Simulation summary

We ran RPA@r2SCAN on NiAs-type AlAs [P63/mmc] and found that its ΔE_f is -0.36 eV/atom. When AlAs (F-43m) is measured, the formation enthalpy is -29 kcal/mol, or -0.629 eV/atom.

We ran MS0 on RhNi3 [I4/mmm] (remark: doubtful: it includes the strain energy of another functional's geometry) and found that its ΔE_f is 0.02 eV/atom.

We ran LDA on SeTe3TiZr [Pm] (remark: doubtful: it includes the strain energy of another functional's geometry) and found that its ΔE_f is -0.92 eV/atom.

When Ti2Cu3 intermetallic [P4/nmm] is calculated with r2SCAN (remark: doubtful: it includes the strain energy of another functional's geometry), the ΔE_f is -0.13 eV/atom. In experiments on it, the formation enthalpy is -46.8 kJ/mol (calorimetry).

We ran LDA on the rubidium indium copper chloride Rb2InCuCl6 [Fm-3m] (remark: doubtful: it includes the strain energy of another functional's geometry) and found that its ΔE_f is -1.51 eV/atom.

We ran HSE06 on the lithium barium copper oxide LiBa2CuO4 [P4/mmm] and found that its ΔE_f is -1.86 eV/atom.

When the hafnium gallium carbide Hf2GaC [R3m] is calculated with RPA@r2SCAN, the ΔE_f is -0.77 eV/atom.

We ran r2SCAN+rVV10 on Sr3Pb3N2Bi2 [P-6m2] (1 + 1 superlattice) and found that its ΔE_f is -0.50 eV/atom.